Within DFT-r2SCAN, ZrGeO4 [Pmn21] (-1.5% biaxial strain in the (100) plane) is found to have a reciprocal of the direction-averaged inverse hole effective mass of 1.751 mₑ, a strain energy of 6.362 meV atom⁻¹ and an average in-plane stress (σxx + σyy)/2 (tensile > 0) of -5.938 GPa. Within MACE-MPA-0 (machine-learned potential), Fe2Sr3O5 [Immm, No. 71] (-0.5% biaxial strain in the (001) plane) is found to have a volume of 15.1 Å³ per atom. Within revTPSS, CdBa2HgO4 [P4/mmm, No. 123] (remark: doubtful: it includes the strain energy of another functional's geometry) is found to have a formation energy of -1.59 eV/atom. Within DFT-PBEsol, Co2YSi2 [I4/mmm, No. 139] (on the lattice of YCo2Ge2) is found to have a nearest-neighbor distance averaged over all atoms of 2.439 Å and a mean Si-site bond distance (CN = 5) of 2.354 Å. Within DFT-r2SCAN, Fe2MnAs2O10 [Fddd] is found to have a maximum local spin moment of 4.520 Bohr magnetons. ZnMgO2 [R-3m, No. 166] (-3% biaxial strain in the (0001) plane) was studied in DFT-r2SCAN, where its volume equals 9.1 Å³ per atom. Within DFT-PBE, 4H-Ge is found to have a VRH shear modulus G of 42.73 GPa, a Young's modulus (Voigt–Reuss–Hill average) of 103.7 GPa, a structural energy difference relative to the P43212 form of -133.3 meV atom⁻¹, a Poisson's ratio (Hill) of 0.213, an estimated Vickers hardness (empirical correlation) of 6.451 GPa and a longitudinal sound velocity vl (polycrystalline) of 4.827 km s⁻¹. Experiment gives Ge (Fd-3m) a shear modulus of 54.6 GPa, a Young's modulus of 133 GPa (single crystal, 298 K, whisker, along its axis), a Poisson's ratio of 0.278 (close to -s12/s11, cube-axis value) and a longitudinal speed of sound of 5.41 km/s. Experiment gives Ge (diamond, Fd-3m) a Knoop hardness of 780 kgf/mm² (300 K). Ge3Si7 [Cm, No. 8] (+1.2% uniaxial strain along [100]) was studied in PET-OMAD-S (machine-learned potential), where its volume equals 20.9 Å³ per atom. Within DFT-PBE, A15 V3Ge (-0.75% uniaxial strain along [001]) is found to have a volume of 13.5 Å³ per atom. In the lab, unstrained V3Ge (Pm-3n) shows a volume of 13.48 Å³/atom (diffraction). A free-standing 2D crystal of PtHfS4 (+1.5% biaxial strain in its plane) was studied in DFT-PBE, where its ionization potential (IP) equals 6.10 eV. Within PET-MAD-S 1.6 (machine-learned potential), delta-MoN [P6_3mc, No. 186] is found to have a volume of 10.1 Å³ per atom. As measured, it has a volume of 10.01 Å³/atom (diffraction). SnC3 [P-6m2, No. 187] was studied in r2SCAN+rVV10, where its volume equals 15.8 Å³ per atom.